Simulation summary

rhombohedral BiAlO$_{3}$ (R3c), under biaxial strain of +1% in the (0001) plane by PBE => atomic volume 12 A^3/atom
hexagonal AlBNAs (P$\bar{6}$m2), P = 1.5 GPa by LDA => atomic volume 14 A^3/atom
trigonal ordered MoS$_{0.5}$Se$_{1.5}$ (P$\bar{3}$m1), P$\bar{3}$m1 ordered phase, 5% dissimilar pairs by PBE+D3(BJ) => atomic volume 19 A^3/atom
hcp Ni (P63/mmc), -1.5% biaxial strain in the (0001) plane by EAM (force field) => atomic volume 11 A^3/atom; vs observed: unstrained Ni (Fm-3m): volume 10.94 Å³/atom (293 K, diffraction)
rhombohedral ordered HgS$_{0.5}$Te$_{0.5}$ (R3m), ε_[11$\bar{2}$0] = -0.75%, uniaxial by Stillinger-Weber (force field) => atomic volume 29 A^3/atom
monoclinic In$_{3}$GaAl$_{2}$Sb$_{6}$ (Cm), ε_[100] = +2.4%, uniaxial by LDA => atomic volume 32 A^3/atom
Pb8S2Se3Te3 (Pmm2), +1% uniaxial strain along [001] by LDA => atomic volume 29 A^3/atom
tetragonal K$_{2}$ZrWO$_{6}$ (P4/mmm), P = 3 GPa by PET-OMat-S (machine-learned potential) => atomic volume 13 A^3/atom
cubic AuAl$_{5}$S$_{8}$ (F$\bar{4}$3m) by r2SCAN => atomic volume 18 A^3/atom
tetragonal ordered Hf$_{0.75}$Zr$_{0.25}$O$_{2}$ (P$\bar{4}$2m), under biaxial strain of -2.4% in the (001) plane by r2SCAN => atomic volume 11 A^3/atom
tetragonal WNi (P4/mmm), under biaxial strain of -0.8% in the (001) plane by PBEsol => atomic volume 13 A^3/atom
orthorhombic ordered Ge$_{0.5}$Si$_{0.5}$O$_{2}$ (Cmmm), ε_[100] = +1.6%, uniaxial by rigid-ion Morse (force field) => atomic volume 9 A^3/atom
hexagonal cesium cobalt trichloride (P6$_{3}$/mmc), collinear AFM, moments changing sign from one (0001) plane to the next by PBE => atomic volume 28 A^3/atom; vs observed: CsCoCl3 (P63/mmc): volume 27.09 Å³/atom (diffraction)
Ga5AlAs6 (P3m1), +1.2% biaxial strain in the (0001) plane by PBEsol => atomic volume 23 A^3/atom
tetragonal GdCo$_{2}$Si$_{2}$ (I4/mmm), ε_[001] = -2.4%, uniaxial by MACE-MPA-0 (machine-learned potential) => atomic volume 15 A^3/atom
rhombohedral PdAu (R$\bar{3}$m), under biaxial strain of -1% in the (10$\bar{1}$0) plane by PBE => atomic volume 17 A^3/atom
Pb2ScBiO6 (P4/mmm), at 3 GPa by CHGNet 0.3.0 (machine-learned potential) => atomic volume 15 A^3/atom
simple cubic antimony, P = 3 GPa by PBEsol => atomic volume 28 A^3/atom; vs observed: Sb (Pm-3m) at ambient pressure: volume 31.55 Å³/atom (diffraction)
trigonal CdSiNSb (P3m1), P = 0.5 GPa by PBE+D3(BJ) => atomic volume 21 A^3/atom
orthorhombic V$_{2}$WMoS$_{8}$ (Pmm2) by PBE+D3(BJ) => atomic volume 17 A^3/atom
orthorhombic lanthanum tantalate (Cmmm) by optB88-vdW => atomic volume 15 A^3/atom; vs observed: LaTaO4 (Cmc21): volume 13.61 Å³/atom (diffraction)
orthorhombic titanium digermanide (Immm) by PET-OMat-S (machine-learned potential) => atomic volume 16 A^3/atom; vs observed: TiGe2 (Fddd): volume 15.97 Å³/atom (diffraction)
rhombohedral zinc metastannate (R32) by PBEsol => atomic volume 11 A^3/atom
tetragonal HfAu$_{2}$ (I4/mmm), P = 8 GPa by r2SCAN => atomic volume 18 A^3/atom